With DFT-PBEsol, we obtain for LaFeSi (space group P4/nmm, #129) (-3% strain applied along the [001] axis) a lowest zone-center optical phonon frequency (negative if imaginary) of 98.51 1/cm.

Calculations on Ge3Si (space group R-3m, #166) ((0001) in-plane biaxial strain of +1.5%, no out-of-plane cell relaxation) with Tersoff (force field) yield a lowest zone-center optical phonon frequency (negative if imaginary) of 74.91 1/cm.

With DFT-PBE, we obtain for magnesium aluminium oxide (space group R3m, #160) a lowest zone-center optical phonon frequency (negative if imaginary) of 216.9 1/cm, a one-third of the trace of the high-frequency dielectric tensor of 3.132, a mean long-wavelength refractive index of 1.770 and a double refraction (n_e − n_o) of -0.007. In the lab, MgAl2O4 (Fd-3m) shows an electronic permittivity of 2.77 (300 K, infrared reflectance). In the lab, MgAl2O4 (spinel, Fd-3m) shows a refractive index of 1.71 (at 589 nm, natural gem).

Calculations on titanium (space group P6/mmm, #191) with spline MEAM (force field) yield a lowest zone-center optical phonon frequency (negative if imaginary) of 132.7 1/cm.

With CHGNet 0.3.0 (machine-learned potential), we obtain for InGa2As3 (space group I-4m2, #119) (+0.8% (001) biaxial strain) a lowest zone-center optical phonon frequency (negative if imaginary) of 41.92 1/cm.

With MACE-MPA-0 (machine-learned potential), we obtain for Cu3In3Sb2 (space group Pmm2, #25) a lowest zone-center optical phonon frequency (negative if imaginary) of 30.45 1/cm.

Calculations on CdZnSSe (space group P3m1) (+2.4% uniaxial strain along [0001]) with DFT (LDA) yield a lowest zone-center optical phonon frequency (negative if imaginary) of 47.23 1/cm.

Calculations on rhombohedral elemental bismuth (space group R-3m, #166) (-1% (0001) biaxial strain) with PET-OMat-S (machine-learned potential) yield a lowest zone-center optical phonon frequency (negative if imaginary) of 80.13 1/cm.